crystal; space group; system; functional; remark; result; experimental value
CdTe (cadmium telluride); P63/mmc, hexagonal; -; LDA; -; mean atomic volume 31.9 Å^3/atom; CdTe (F-43m): volume = 34.01 Å³/atom (diffraction)
HfSiC2; P63mc, hexagonal; -1.6% (0001) biaxial strain; PBE; -; calculated smallest direct gap 0.783 eV; -
LuIn2AlO6; R3; -; SevenNet-l3i5 (machine-learned potential); -; heat of formation -2.40 eV per atom; -
Ta2W3VC6; Cm, monoclinic; -; r2SCAN; -; DOS within ~0.4 eV of E_F 0.496 states/eV per atom; -
ordered PbSe0.25Te0.75; R-3m, rhombohedral; -1.2% (0001) biaxial strain; CHGNet 0.3.0 (machine-learned potential); -; "E_strained − E_unstrained 0.539 meV per atom; average in-plane stress (σ_xx + σ_yy)/2 (tensile > 0) -0.216 GPa"; -
γ-Nb4N3; -; +3% (100) biaxial strain; PBEsol; -; "DOS within ~0.2 eV of E_F 0.436 states/eV per atom; E_strained − E_unstrained 43.47 meV per atom; average in-plane stress (σ_xx + σ_yy)/2 (tensile > 0) 18.52 GPa"; -
RuCo2NiSi8; R3m, rhombohedral; -; MACE-MPA-0 (machine-learned potential); -; heat of formation -0.41 eV per atom; -
TlGaF4; I-4m2, tetragonal; -; r2SCAN; -; "hole conductivity effective mass (directional harmonic mean) 1.334 m₀; VRH shear modulus G 10.02 GPa; aggregate Young's modulus Y (VRH) 26.77 GPa; C11 47.82 GPa; C12 15.30 GPa"; -
Lu2Dy2Ni2C5; Pmm2, orthorhombic; -; PBE; -; heat of formation -0.38 eV per atom; -
B1 hafnium mononitride; -; -; PBE+SOC; -; mean atomic volume 11.7 Å^3/atom; volume = 11.53 Å³/atom (diffraction)
BaTe2 (barium ditelluride); I4/mcm, tetragonal; +1% (001) biaxial strain; PBEsol; -; perpendicular strain ε_⊥ along the (001) normal -0.890 %; -
Ta5NbN6; P-6, hexagonal; -; PBEsol; -; mean atomic volume 11.2 Å^3/atom; -
Ag2FI; R-3m; -; LDA; doubtful: it includes the strain energy of another functional's geometry; heat of formation -0.65 eV per atom; -
rock-salt lutetium monotelluride; Fm-3m, cubic; -; PBE; -; mean atomic volume 27.8 Å^3/atom; volume = 26.48 Å³/atom (diffraction)
Ga2Al2N3P; Cm, monoclinic; +2.4% uniaxial deformation along [010]; PBE; -; "DOS within ~0.2 eV of E_F 0.012 states/eV per atom; E_strained − E_unstrained 4.683 meV per atom; uniaxial stress (tension positive) 4.747 GPa"; -
AgZn; Pm-3m, cubic; cell parameters taken from HfZn; optB88-vdW; without LO-TO splitting; maximum zone-center phonon frequency (no LO-TO splitting) 106 cm⁻¹; -
Ga5P2As2Sb; R3m, rhombohedral; -; PET-OMAD-S (machine-learned potential); without LO-TO splitting; maximum zone-center phonon frequency (no LO-TO splitting) 355 cm⁻¹; -
Pb3ZrTi2O9; P4mm, tetragonal; +1% uniaxial deformation along [110]; SevenNet-l3i5 (machine-learned potential); -; mean atomic volume 14.4 Å^3/atom; -
Cs2AgInCl6; Fm-3m; on the lattice of Cs2AgInBr6; r2SCAN+D3(BJ)+SOC; doubtful; hole conductivity effective mass (directional harmonic mean) 0.866 m₀; -
BiTeF; P63mc; -; r2SCAN+D3(BJ); -; lowest zone-center optical phonon frequency (negative if imaginary) 10.43 cm⁻¹; -
zinc-blende cuprous chloride; F-43m, cubic; starting from the R3m structure; RPBE; -; mean atomic volume 21.4 Å^3/atom; volume = 19.90 Å³/atom (diffraction)
CaLaFe2O6; Fm-3m, cubic; -; PBE; -; "C44 91.06 GPa; maximum atom-resolved spin moment 2.584 μB; isotropic Poisson ratio (VRH) 0.278; polycrystalline longitudinal sound velocity 6.993 km s⁻¹; transverse sound velocity v_t of the polycrystalline aggregate 3.881 km s⁻¹; Debye temperature from elastic constants 576.1 K"; -
CrMn3Zn4; P4/mmm, tetragonal; -; PBEsol; not the ground state; mean atomic volume 12.9 Å^3/atom; -
ScGa3O6; R3; -; r2SCAN; -; hole conductivity effective mass (directional harmonic mean) 2.007 m₀; -